Computed values

Al1 Au1 Hf1 (F-43m, cubic) by PET-MAD-S 1.6 (machine-learned potential) -> lowest zone-center optical phonon frequency (negative if imaginary) 150.1 cm-1, average lattice thermal conductivity at 300 K 12.76 W/(m·K), average lattice thermal conductivity of the isotopically pure crystal at 300 K 12.80 W/(m·K)
zinc-blende BP by evGW0@PBEsol -> computed minimum direct band gap 4.445 eV; vs experiment: BP (F-43m): smallest direct gap 4.25 eV (film, photo- and electroreflectance)
Cr1 Hf2 Mo3 (R-3m, rhombohedral) by HSE -> V/N 17 Å3/atom
Ca2 F6 Hg1 (Immm, orthorhombic), (001) plane strained biaxially by +1.2% by DFT-LDA -> V/N 13 Å3/atom
C1 Ge3 Hf1 Si3 (R3m, rhombohedral) by r²SCAN -> ΔHf 0.0 eV per atom
Cu2 S1 Se3 Si1 Zn1 (Cm, monoclinic) by r²SCAN -> harmonic average of the effective mass of holes over crystal directions 0.395 m₀
O4 W1 Yb1 (Cmmm, orthorhombic) by GGA-PBEsol (remark: doubtful) -> D_calc 9.179 g/cc, ⟨dNN⟩ 1.978 Å, lattice parameter c 3.105 Å
D022 VPd3, (001) plane strained biaxially by +1% by PBEsol+DMFT -> maximum PM-phase persistent d-shell moment 1.145 μB, largest instantaneous d-shell magnetic moment 2.242 μB, quasiparticle mass enhancement 1.874
Cr1 Mo1 Ni8 (P4/m, tetragonal) by DFT-LDA -> ΔHf -0.1 eV per atom
Al2 Ga1 P3 (Imm2, orthorhombic) by HSE -> computed minimum direct band gap 2.632 eV
Al2AsSb (P-4m2), +1.2% biaxial strain in the (001) plane by GGA-PBEsol -> V/N 26 Å3/atom
Ag2 K1 Sb1 Se4 (I-42m, tetragonal), (100) plane strained biaxially by +0.5% by HISS -> computed minimum direct band gap 2.261 eV, total energy per atom referenced to zero strain 0.121 meV atom⁻¹, half-trace of the in-plane stress tensor (compression negative) 0.110 GPa
RhCu2Al3 (P-3m1) by mBEEF -> ΔHf -0.7 eV per atom
Cu2ZnSnS4 (I-4), +2.4% biaxial strain in the (001) plane by r²SCAN -> lowest zone-center optical phonon frequency (negative if imaginary) 75.32 cm-1, average lattice thermal conductivity at 300 K 7.107 W/(m·K), κL perpendicular to c at 300 K 7.113 W/(m·K), κL,c(300 K) 7.095 W/(m·K), average lattice thermal conductivity of the isotopically pure crystal at 300 K 7.157 W/(m·K); vs experiment: unstrained Cu2ZnSnS4 (I-4): thermal conductivity 5.1 W/(m K) (single crystal, 295 K, 3-omega method)
Bi1 Cd1 Cs1 (P4/nmm, tetragonal), sheared by +5.4% between the [100] and [001] axes by GGA-PBEsol -> lowest zone-center optical phonon frequency (negative if imaginary) 24.01 cm-1
F6 K1 Rh1 (R-3, rhombohedral) by r2SCAN+D3(BJ)-ATM -> V/N 16 Å3/atom
Ba1 O3 P1 (Fm-3m, cubic) by QSGW -> computed minimum direct band gap 3.739 eV
YFCl2 (C2/c) by r²SCAN -> ΔHf -3.3 eV per atom
Cr2 Mn1 Ta1 (F-43m, cubic), (111) plane strained biaxially by +1.2% by GGA-PBEsol -> lowest zone-center optical phonon frequency (negative if imaginary) 217.1 cm-1
Cu3Au-type Ni3In, [001] axis strained uniaxially by +2.4% by r²SCAN -> D_calc 9.485 g/cc, ⟨dNN⟩ 2.593 Å, minimum distance from In to its nearest neighbors 2.593 Å, largest In–ligand distance in the first coordination shell 2.636 Å, mean transverse strain ε_trans -0.859 %
Sc4Y3N7 (R3m) by HISS -> computed band gap 1.4 eV
NiAu2Zn (Fm-3m) by r²SCAN -> computed band gap 0.0 eV
Li3ClI2 (Imm2) by r²SCAN -> V/N 28 Å3/atom
B1 Br1 Cl1 I1 (P2_1/m, monoclinic) by DFT-LDA -> computed minimum direct band gap 3.404 eV